Task: estimate the HISS result for Ta3Li2 [I4/mmm].
Answer: density of states within about 0.4 eV of the Fermi energy 0.565 states/eV per atom

Q: What does DFT-LDA give for cubic Ag7Ir [Fm-3m, cubic]?
A: The cell volume per atom is 15.8 Å^3/atom.

Q: What does PBEsol+DMFT give for tetragonal AgRh2Y3 [P4/mmm, tetragonal]?
A: The maximum long-time d-shell magnetic moment in the paramagnetic phase is 0.072 μ_B, the largest instantaneous d-electron local moment is 1.197 μ_B and the mass enhancement m*/m is 1.059.

Task: estimate the r²SCAN result for SnC [P3m1] (+0.8% biaxial strain in the (0001) plane).
Answer: unit cell dimension a 3.596 angstrom, c lattice constant 29.07 angstrom, calculated density 6.667 g/cm³, mean nearest-neighbour (NN) spacing 2.191 angstrom, minimum first-shell coordination distance d_min of Sn 2.188 angstrom and distance from Sn to its farthest first-shell neighbor 2.197 angstrom

Q: What does HSE give for MnPtF6 [R-3] (remark: doubtful: two programs disagree under PBEsol)?
A: The unit cell dimension a is 5.317 angstrom and the c lattice constant is 14.00 angstrom.
When it is measured, a = 5.09, c = 14.23 Å.

Task: estimate the MACE-MPA-0 (machine-learned potential) result for hexagonal ZnTe [P63/mmc, hexagonal].
Answer: cell volume per atom 24.2 Å^3/atom
In the lab, ZnTe (F-43m) shows a volume of 28.22 Å³/atom (diffraction).

Q: What does MACE-MPA-0+D3(BJ) (machine-learned potential) give for SiC [Cmmm] (+2.25% shear strain between [010] and [100]) (remark: doubtful: it relaxed to a cell whose proportions differ from the given one's by over 8%)?
A: The total energy per atom referenced to zero strain is 0.096 meV atom⁻¹ and the shearing stress (τ) is 0.116 GPa.

Q: What does r²SCAN give for cubic GaAuLaCd [F-43m, cubic] (remark: without LO-TO splitting)?
A: The highest-frequency Γ mode without LO–TO splitting is 144 cm-1.

Task: estimate the GAM result for monoclinic SnPbSSe [P2/m, monoclinic] (remark: without LO-TO splitting).
Answer: highest-frequency Γ mode without LO–TO splitting 185 cm-1

Task: estimate the optB88-vdW result for tetragonal Pt2YBa [P4/mmm, tetragonal] (remark: doubtful: it includes the strain energy of another functional's geometry).
Answer: formation enthalpy -1.07 eV per atom

Task: estimate the GGA-PBEsol result for orthorhombic ordered Sn0.125Ge0.125Si0.75 [Pmm2, orthorhombic] (remark: without LO-TO splitting).
Answer: highest-frequency Γ mode without LO–TO splitting 477 cm-1

Task: estimate the r²SCAN result for tetragonal Co3Ni2Ag [P4/mmm, tetragonal] (remark: without LO-TO splitting).
Answer: highest-frequency Γ mode without LO–TO splitting 265 cm-1

Q: What does HSE give for trigonal ZnCoSr2O2Se2 [P3m1, trigonal] (uniaxially strained by -0.5% along [11-20]) (remark: not the ground state)?
A: The net magnetic moment μ is 0.38 μB/atom.

Q: What does DFT-LDA give for monoclinic AlCsS2 [C2/c, monoclinic] (remark: doubtful: it includes the strain energy of another functional's geometry)?
A: The formation enthalpy is -1.43 eV per atom.

Q: What does rMS-RPBEl give for monoclinic NbZrTa4C2N4 [Cm, monoclinic]?
A: The density of states within about 0.4 eV of the Fermi energy is 0.336 states/eV per atom.

Q: What does evGW0@r2SCAN give for tetragonal Fe2SrS4 [I4/m, tetragonal]?
A: The calculated electronic band gap is 3.39 eV.

Task: estimate the DFT-LDA result for tetragonal FeV5 [P4/mmm, tetragonal] (in the unit cell of Ta5Fe) (remark: doubtful).
Answer: density of states within about 0.2 eV of the Fermi energy 1.394 states/eV per atom, maximum spin magnetic moment on a single atom 1.544 μ_B and spin polarization near EF 2.25 %

Task: estimate the PET-OMAD-S (machine-learned potential) result for tetragonal ordered SrMgSi0.5Ge0.5 [P4mm, tetragonal] (uniaxially strained by -1.5% along [110]).
Answer: lowest zone-centre optic mode frequency (negative when imaginary) 93.75 cm-1

Task: estimate the GGA-PBEsol result for tetragonal ordered Mg0.75Hg0.25O [P4/nmm, tetragonal] (remark: without LO-TO splitting).
Answer: highest-frequency Γ mode without LO–TO splitting 623 cm-1

Q: What does r2SCAN+rVV10 give for rhombohedral ordered Cd0.25Hg0.5Zn0.25S [R3m, rhombohedral]?
A: The hole eff. mass (directional harmonic avg.) is 0.209 m₀.

Q: What does r²SCAN give for ilmenite-type SnCaO3 (uniaxially strained by -1% along [11-20])?
A: The calculated electronic band gap is 3.81 eV.
Experiment gives unstrained SnCaO3 (R-3) a band gap of 4.4 eV (powder, optical absorption).

Task: estimate the r²SCAN result for hexagonal Ti3Si5 [P-62m, hexagonal].
Answer: electron-phonon resistivity at 300 K 78.4 μΩ·cm

Q: What does DFT-LDA give for triclinic Al2MgSeSTe2 [P1, triclinic]?
A: The CBM effective mass is 0.25 m₀.

Q: What does GGA-PBEsol give for WC-type ZrS (+1% (10-10) biaxial strain)?
A: The density of states within about 0.2 eV of the Fermi energy is 0.113 states/eV per atom, the total energy per atom referenced to zero strain is 2.903 meV atom⁻¹ and the half-trace of the in-plane stress tensor (compression negative) is 2.756 GPa.

Q: What does HSE give for MgCu2SnTe4 [I-42m]?
A: The calculated electronic band gap is 0.90 eV.

Q: What does GGA-PBEsol give for trigonal ordered GaP0.5As0.25Sb0.25 [P3m1, trigonal]?
A: The cell volume per atom is 22.7 Å^3/atom.

Task: estimate the MACE-MPA-0+D3(BJ) (machine-learned potential) result for orthorhombic Ge2N2O [Imm2, orthorhombic] (-0.8% (001) biaxial strain).
Answer: total energy per atom referenced to zero strain 1.052 meV atom⁻¹ and half-trace of the in-plane stress tensor (compression negative) -1.542 GPa

Q: What does HSE12s+SOC give for V6Mo3MnCr2 [Cmmm] (-1.2% uniaxial strain along [010])?
A: The calculated electronic band gap is 0.00 eV.

Task: estimate the GGA-PBEsol result for delta-TaNO.
Answer: lowest zone-centre optic mode frequency (negative when imaginary) 96.34 cm-1, direction-averaged lattice contribution to the thermal conductivity at 300 K 12.29 W m⁻¹ K⁻¹, κph(300 K) perpendicular to the c axis 15.36 W m⁻¹ K⁻¹ and direction-averaged lattice contribution to the thermal conductivity at 300 K with every element isotopically pure 12.29 W m⁻¹ K⁻¹

Q: What does mBEEF give for cubic RhYLiSb [F-43m, cubic]?
A: The calculated direct band gap is 1.180 eV.

Task: estimate the GGA-PBEsol result for rhombohedral AuCuBa2 [R3m, rhombohedral] (in the unit cell of Ba2CuZn).
Answer: calculated electronic band gap 0.00 eV

Task: estimate the vdW-DF-cx result for tetragonal Y2La3Ag [P4/mmm, tetragonal] (remark: doubtful: it includes the strain energy of another functional's geometry).
Answer: formation enthalpy -0.04 eV per atom